Ga2Te2BrI [Cm], on the lattice of Al2Te2BrI | rVV10 | theoretical Eg^dir: 0.761 eV
Ba2ScO3F [P4/nmm] | DFT-PBEsol (remark: without LO-TO splitting) | ω_max(Γ): 588 cm-1
ZrTaMo2 [Fm-3m] | optB88-vdW | formation energy from the elements: -0.1 eV atom⁻¹
CaZnO2 [P4/mmm] | PET-OMAD-S (machine-learned potential) (remark: doubtful: the cell and its end members may not have kept one structure) | enthalpy of mixing ΔH_mix from the Fm-3m end members CaO and ZnO: 92.91 meV per atom
SrS2 [I4/mcm] | DFT-r2SCAN | theoretical Eg^dir: 2.459 eV
MoIr5 [Cmmm] | DFT-PBEsol | formation energy from the elements: -0.2 eV atom⁻¹
HfSn2S4Se2 [Cm] | r2SCAN+D3(BJ) | mean Sn–neighbor distance (6 nearest neighbors): 2.606 Å | mean Hf–neighbor distance (6 nearest neighbors): 2.622 Å
CdIn2SiO6 [R-3] | DFT-PBEsol | n_avg (long-wavelength limit, mean over directions): 2.200
TaPt2 [Immm] | DFT-HSE06 | atomic volume: 16 A^3/atom; vs measured: TaPt2 (Cmcm): volume 15.90 Å³/atom (diffraction)
In3Al2PSb4 [R3m], (0001) biaxial strain, ε = +1% | DFT-r2SCAN | lattice parameter a: 4.483 Å | c-axis length: 53.97 Å | calculated density: 4.861 g/cm3 | mean nearest-neighbour (NN) spacing: 2.655 Å | shortest P–neighbor distance in the first coordination shell: 2.365 Å | longest P bond length in the first coordination shell: 2.688 Å
CaZnHgF6 [Imm2] | TM | theoretical E_gap: 2.7 eV
ZrGeO4 [Pmn21] | HISS+SOC | theoretical E_gap: 4.8 eV
Cu2ZnGeTe4 [I-4] | DFT-r2SCAN | lowest optical phonon frequency at Γ (imaginary shown as negative): 56.46 cm-1
AgCoSe2 [C2/m] | DFT-PBEsol | atomic volume: 19 A^3/atom
MgSnO2 [I4mm], +1% biaxial strain in (100), no Poisson relaxation | r2SCAN+D3(BJ) | strain-induced change in total energy: 1.453 meV per atom | mean in-plane stress σ∥ (positive = tensile): 1.346 GPa
Al6PAs4Sb [P3m1] | DFT-PBEsol (remark: doubtful) | me*: 0.39 mₑ